First-principles data

MACE-MPA-0 (machine-learned potential) predicts that In3GaAs3Bi (Amm2) has a bulk modulus of 42 GPa.
DFT-PBEsol gives PtHfSi (Pnma) (+2.4% equibiaxial strain in (001)) a longest distance from Hf to its first shell of neighbours of 3.501 Å and a strain normal to the (001) plane of -1.624 %.
DFT-PBE gives Al8GaInAs10 (Cm) (-2% equibiaxial strain in (100)) a volume of 23.5 Å³/atom.
HSEsol predicts that stishovite (SiO2) (P42/mnm) has a theoretical band gap of 7.08 eV. In experiments on it, the optical gap is 8.75 eV (single crystal, 290 K, optical absorption threshold).
DFT-PBE gives CoCd (P-6m2) (on the lattice of CoZn) a net magnetic moment of 0.52 μB/atom.
DFT-PBEsol predicts that Al2Ru (I4/mmm) (under 8 GPa pressure) has a volume of 13.2 Å³/atom.
HSE06@PBE gives Ag5PS4I2 (Amm2) (-1% equibiaxial strain in (001)) a theoretical smallest direct gap of 2.446 eV.
revTPSS gives monoclinic WO3 (P2_1/c) (uniaxial ε_[001] = +1.6%, ε_⊥ = 0) (remark: doubtful: a control may not isolate what it is meant to, or may not be quite as described) a mean electron effective mass of 0.33 m_e. As measured, unstrained WO3 (P21/c) has an electron mass of 0.9 m_e (298 K, approximate value).
DFT-PBEsol gives MoScAs2 (P-6m2) (under 7.5 GPa pressure) a lattice constant a of 3.606 Å, a lattice constant c of 12.13 Å, a density of 7.066 g/cm³, a mean distance to the nearest neighbour of 2.544 Å and a mean distance from the Mo site to its 6 nearest neighbours of 2.535 Å.
GLLB-SC gives cubic perovskite SnCaO3 (Pm-3m) (under 1.5 GPa pressure) (remark: doubtful) a hole mass (harmonic mean over directions) of 1.298 m_e.
DFT-PBE gives MgCaF4 (Cmmm) (+3.6% [100] uniaxial strain) an energy relative to the unstrained cell of 6.170 meV/atom and a uniaxial stress, positive in tension of 4.356 GPa.
DFT-PBE gives c-BN a mean electron effective mass of 0.39 m_e.
DFT-PBE predicts that NbAlBa2O6 (P4/mmm) (remark: without LO-TO splitting) has a highest zone-center phonon frequency of 644 cm-1.
DFT-PBE gives OsCaO2Se (P4/mmm) (cell parameters taken from CaOsO2S) (remark: doubtful) a density of states within about 0.2 eV of the Fermi level of 0.423 states/eV per atom and a spin polarisation near the Fermi level of 5.20 %.
optB88-vdW gives LaOI (P4/nmm) a volume of 26.6 Å³/atom. When it is measured, the volume is 26.12 Å³/atom (diffraction).
PBE+D3(BJ) gives GeF2 (Pnma) (-1.5% equibiaxial strain in (010)) a theoretical smallest direct gap of 4.429 eV.